Simulation summary

We ran DFT-HSE06 on Sr4PbTe5 [I4/mmm] and found that its calculated band gap is 1.93 eV.
We ran HISS+SOC on CrLa$_2$O$_6$ (001) [C2/c] (12.0 Å thick) and found that its calculated band gap is 3.72 eV. Experimentally, bulk CrLa2O6 (C2/c) has a band gap of 2.39 eV (powder, diffuse reflectance absorption edge).
We ran AM05 on Sc$_6$As$_2$SeS$_3$ [C2] (remark: doubtful: it includes the strain energy of another functional's geometry) and found that its energy of mixing from Sc3AsSe2 and Sc3AsS2 in the Immm structure is 1.255 meV/atom.
When Bi substituting for Cu (site 1 of 2) in Cu3SbS4 [Pmn21] (1 in 12) is calculated with DFT-r2SCAN, the substitution energy is 1.10 eV.
We ran DFT-PBEsol on ZnLiNaO$_2$ (100) [C2/m] (21.1 Å thick) and found that its ionization energy is 4.10 eV.
We ran DFT-r2SCAN on Co5Ni3B4 [Amm2] and found that its density of states within about 0.4 eV of the Fermi level is 0.657 states/eV per atom, its spin polarisation near the Fermi level is -51.33 % and its largest spin moment on one atom is 1.509 μB.
When a neutral magnesium-site vacancy in SnLaMg [P6$_3$/mmc] (vs. pure elements, 36 atoms/cell) is calculated with r2SCAN+D3(BJ), the defect formation energy is 0.46 eV.
When a 2D form of Pt$_3$HfSe$_8$ [C2/m] (1 layer thick) is calculated with HSE06+D3, the cleavage energy is 0.27 J/m2.
We ran DFT-PBEsol on CdSc$_2$ [Fmmm] and found that its density of states within about 0.4 eV of the Fermi level is 1.315 states/eV per atom.
When In$_3$Tl$_3$Au$_6$Ba$_2$ [Pm] is calculated with r2SCAN+D3(BJ)-ATM, the density of states within about 0.4 eV of the Fermi level is 0.352 states/eV per atom and the energy of mixing from BaAu3In3 and BaAu3Tl3 in the Pmmn structure is -0.124 meV/atom.
We ran DFT-r2SCAN on a neutral Cd vacancy (site 5 of 5) in Mg2Cd5S5Se2 [Cm] (28-atom cell) and found that its mean outward shift of the defect site's first shell of neighbours is -0.134 Å and its largest shift of a host atom is 0.291 Å.
When hcp Sn [P63/mmc] is calculated with DFT-HSE06, the density of states within about 0.2 eV of the Fermi level is 0.453 states/eV per atom and the mean Fermi velocity is 14.00 10⁵ m/s.